hybrid DFT (HSE06) run on α-quartz GeO2 in P3121, Se substituting for O, 16.7% Se finished: calculated largest Eg near the Fermi energy = 3.162 eV, calculated energy gap between occupied and unoccupied states = 3.162 eV; vs measured: undoped GeO2 (hexagonal, quartz type, P3121): band gap 6.6 eV
SCAN+rVV10 run on Rb3MgH5 in I4/mcm, Na substituting for Rb (8-fold site), 1 in 12 finished: calculated largest Eg near the Fermi energy = 3.281 eV, calculated energy gap between occupied and unoccupied states = 3.281 eV
DFT (r2SCAN) run on rock-salt BaO in Fm-3m, Zr substituting for Ba, 1 in 16 finished: calculated largest Eg near the Fermi energy = 2.296 eV, calculated energy gap between occupied and unoccupied states = 0.000 eV; vs measured: undoped BaO (Fm-3m): band gap 3.95 eV
DFT-PBEsol run on CoFeMn₆ in P4/mmm, Cr on the Fe site, 1/4 substitution (remark: doubtful) finished: near-Fermi-level density of states (DOS, window half-width ≈ 0.4 eV) = 1.200 states/eV per atom, electron spin polarization in an energy window around EF = 5.96 %, total magnetization of the cell = 2.298 μ_B, maximum site-projected spin moment = 1.643 μ_B
TM run on AlCu₂Pd (110) in F-43m, thickness t = 8.3 Å (remark: doubtful: it includes the strain energy of another functional's geometry) finished: surface energy = 1.85 J/m2
hybrid DFT (HSE06) run on NiO₄Ta (110) in I4₁md, thickness t = 9.3 Å finished: surface energy = 0.89 J/m2
DFT (r2SCAN) run on AgAsO₃ (11-20) in R-3, thickness t = 9.8 Å finished: calculated min. direct gap = 1.352 eV
DFT (r2SCAN) run on La8Ge3Se5 in R-3m finished: cell length a = 8.759 Å, lattice parameter c = 21.45 Å
hybrid DFT (HSE06) run on Cd₁₁Hg₄InS₂₄Zn₈ in P3m1 (remark: doubtful) finished: maximum site-projected spin moment = 0.000 μ_B
hybrid DFT (HSE06) run on magnesium silicide (001) in Pnma, thickness t = 8.0 Å finished: workfunction = 3.45 eV
r2SCAN+rVV10 run on Cu₃Ni (110) in P4/mmm, thickness t = 8.8 Å finished: surface energy = 2.29 J/m2
DFT-PBEsol run on GeNTi₂ in R-3m, neutral vacant N site, supercell size: 28 atoms, reference: pure elements finished: formation energy E_f = 4.30 eV